1. Ti6MoCu [I4/mmm, #139]: GGA-PBEsol bulk modulus K 135 GPa
2. Rh4Pd [Immm, #71], (001) surface plane, film 20.2 angstroms in thickness: r²SCAN work function 4.72 eV
3. CdSnP2 chalcopyrite, Na on the Cd site, 1 in every 10 substituted: GGA-PBEsol energy of substitution 0.90 eV
4. NpCu2Ge2 [I4/mmm], (100) surface, 8.0 Å film: GGA-PBEsol work function 4.03 eV
5. alpha-Si3N4, Au on the Si site (site 2 of 2), 1 in every 12 substituted: r²SCAN net μ_spin per cell 1 μ_B, highest spin magnetic moment among all atomic sites 0.378 μ_B
6. CoC4N2H4Cl2, 2D sheet: r²SCAN (remark: doubtful: the run may have ended in a false, metastable or unconverged electronic or spin state) VBM depth below vacuum 5.27 eV
7. Mn2Co3Al [Cmmm, #65], (100) surface plane, film 7.9 angstroms in thickness: LDA net magnetization 1.46 μ_B/atom
8. spinel MnO2: GGA-PBEsol (remark: not the ground state) volume 10.7 Å³/atom [experiment: MnO2 (P42/mnm): volume 9.25 Å³/atom (diffraction)]
9. IrB [P-6m2, #187], (11-20) surface plane, film 10.6 angstroms in thickness: SevenNet-0 (machine-learned potential) E_surf 1.44 J m⁻²
10. Sr2Ag2ZrS5 [C2/m, #12], (010) surface plane, film 7.7 angstroms in thickness: LDA VBM depth below vacuum 5.63 eV
11. Ni3Ag3Sn2 [R-3m], (11-20) surface, 6.5 Å film: GGA-PBEsol (remark: doubtful) electronic DOS in a window of about ±0.2 eV centered on the Fermi energy 0.585 states/eV per atom
12. PdNb2Se3S3 [Cm, #8]: PET-MAD-S 1.6 (machine-learned potential) (remark: doubtful: it includes the strain energy of another functional's geometry) formation energy per atom -0.90 eV atom⁻¹
13. Cu4GaTe5 [R3m], (11-20) surface, 4.2 Å film: optB88-vdW (remark: doubtful: it includes the strain energy of another functional's geometry) E_surf 0.35 J m⁻²
14. AlGeTe3 [Cmc21], sheet, 1 layer: LDA work function 5.08 eV
15. 4Hb-TaS2, 2D sheet, 1 layer thick: rVV10 work function 5.18 eV [experiment: TaS2 (P-3m1): work function 5.2 eV]
16. Sr4Mg4GaSn3 [Pm, #6]: PET-OMat-S (machine-learned potential) polycrystalline transverse sound velocity 2.328 km s⁻¹, Debye temperature from elastic constants 248.5 K
17. TaMo2CN2 [P-6m2, #187], (11-20) surface plane, film 5.8 angstroms in thickness: GAM (remark: doubtful: it includes the strain energy of another functional's geometry) E_surf 2.54 J m⁻²
18. HfSe2I2 [P-1, #2]: rev-vdW-DF2 formation energy per atom -1.03 eV atom⁻¹
19. Cs2LiSb [Cmcm]: PBE0 strong-absorption onset (α = 10 μm⁻¹) 2.744 eV, reflectivity at 589 nm 20.87 %, n at 589 nm 2.682, extinction coefficient at 589 nm 0.000, n at 193 nm 1.073, extinction coefficient at 193 nm 1.155
20. Sc2Bi3SbTe9 [P1, #1]: SCAN+rVV10 calculated max. energy gap near E_F 0.923 eV, calculated energy of the lowest unoccupied state relative to the highest occupied state 0.923 eV
21. MnRhPt6 [I4/mmm, #139], neutral antisite Rh on the Pt sublattice (site 2 of 2), supercell size: 32 atoms: GGA-PBEsol average nearest-neighbor outward relaxation at the defect site -0.016 angstrom, maximum host-atom displacement Δr_max 0.020 angstrom
22. Sc4Ni5Zn [P4/mmm, #123], (110) surface plane, film 6.6 angstroms in thickness: GGA-PBEsol E_surf 1.49 J m⁻²
23. SrI2 [R-3m, #166]: r2SCAN+D4 electron effective mass 0.66 m_0
24. Sc2Ag3Ga2 [C2/m], Hg substituting for Ga, 1 in 8: PET-OMat-S (machine-learned potential) energy of substitution 0.81 eV
25. Ga5PAs4 [I-4m2]: HSE06 volume 22.4 Å³/atom
26. PbHfO3 [R3c], Ag substituting for Pb, 1 in 6: r²SCAN lattice parameter a 5.780 angstrom, unit-cell parameter c 14.36 angstrom, average distance from the dopant site to its 6 nearest neighbors 2.657 angstrom, relative variation of the volume per atom -2.795 %
27. K2TaNbO6 [Fm-3m, #225]: SevenNet-l3i5 (machine-learned potential) Hill-averaged shear modulus G_H 107.8 GPa, Young's modulus (Voigt–Reuss–Hill average) 269.4 GPa, excess enthalpy over a mechanical mixture of Pm-3m KTaO3 and Pm-3m KNbO3 0.366 meV atom⁻¹, Poisson's ratio from the Hill-averaged bulk and shear moduli 0.250, longitudinal sound speed in the polycrystalline material 7.577 km s⁻¹, polycrystalline transverse sound velocity 4.377 km s⁻¹
28. BaSr4Ca8 [C2/m, #12], (110) surface plane, film 15.5 angstroms in thickness: HSE06 (remark: doubtful: it includes the strain energy of another functional's geometry) E_surf 0.48 J m⁻²
29. Ti4ZnN2 [Cmcm, #63], neutral antisite Zn on the Ti sublattice (14-fold site), 42-atom host supercell, chemical potentials taken from the elemental phases: SG4 (remark: doubtful: it includes the strain energy of another functional's geometry) formation energy 2.08 eV
30. In5P3As2 [C2]: SevenNet-l3i5+D3(BJ) (machine-learned potential) lowest Γ-point phonon frequency excluding acoustic modes (imaginary reported as negative) 69.44 1/cm
31. KInP [C2/m, #12]: DD-r2SCANH calculated max. energy gap near E_F 1.505 eV, calculated energy of the lowest unoccupied state relative to the highest occupied state 1.505 eV
32. TiPt2CuAl2 [P2/m, #10], Fe on the Pt site (12-fold site), 1 in every 12 substituted: GGA-PBEsol electronic DOS in a window of about ±0.4 eV centered on the Fermi energy 0.494 states/eV per atom, DOS spin polarization near E_F -13.66 %, highest spin magnetic moment among all atomic sites 2.179 μ_B